{"formula": "InAl4Sb5", "sg": "Cm", "case": "on the lattice of GaAl4Sb5", "xc": "DFT-PBEsol", "remark": "without LO-TO splitting", "ω_max(Γ) [cm-1]": 327}
{"formula": "alpha-elemental nitrogen", "sg": "Pa3̄, cubic", "case": "at 3 GPa", "xc": "DFT (LDA)", "remark": "without LO-TO splitting", "ω_max(Γ) [cm-1]": 2410, "lab value": "N2 (Pa-3) at ambient pressure: highest zone-centre phonon 2328 cm⁻¹ (Raman)"}
{"formula": "Be₃ZnSe₄", "sg": "P4̄3m, cubic", "case": "at 5 GPa", "xc": "PET-OMat-S (machine-learned potential)", "remark": "without LO-TO splitting", "ω_max(Γ) [cm-1]": 580}
{"formula": "Cu₃Sc₃SiSe₈", "sg": "P4̄, tetragonal", "case": "(001) biaxial strain, ε = -2.4%", "xc": "hybrid DFT (HSE06)", "remark": "without LO-TO splitting", "ω_max(Γ) [cm-1]": 419}
{"formula": "Hf₂MoPt", "sg": "P4/mmm, tetragonal", "xc": "hybrid DFT (HSE06)", "remark": "without LO-TO splitting", "ω_max(Γ) [cm-1]": 205}
{"formula": "YInO₂S", "sg": "P4mm, tetragonal", "xc": "DFT (r2SCAN)", "remark": "without LO-TO splitting", "ω_max(Γ) [cm-1]": 560}
{"formula": "B₂PAs", "sg": "Pmc2₁, orthorhombic", "case": "(001) biaxial strain, ε = +2.4%", "xc": "GFN1-xTB (tight binding)", "remark": "without LO-TO splitting", "ω_max(Γ) [cm-1]": 727}
{"formula": "BiSbSe₃", "sg": "Pmn2₁, orthorhombic", "xc": "rVV10", "remark": "without LO-TO splitting", "ω_max(Γ) [cm-1]": 191}
{"formula": "GaAlNP", "sg": "P3m1", "xc": "DFT-PBEsol", "remark": "without LO-TO splitting", "ω_max(Γ) [cm-1]": 705}
{"formula": "Sr₂ZnAl", "sg": "R3m, rhombohedral", "xc": "DFT-PBEsol", "remark": "without LO-TO splitting", "ω_max(Γ) [cm-1]": 258}
{"formula": "AgCu₂Al", "sg": "Ama2, orthorhombic", "xc": "DFT-PBEsol", "remark": "without LO-TO splitting", "ω_max(Γ) [cm-1]": 292}
{"formula": "Cr3Si-type Ti₃Pt", "case": "at 1.5 GPa", "xc": "DFT (r2SCAN)", "remark": "without LO-TO splitting", "ω_max(Γ) [cm-1]": 312}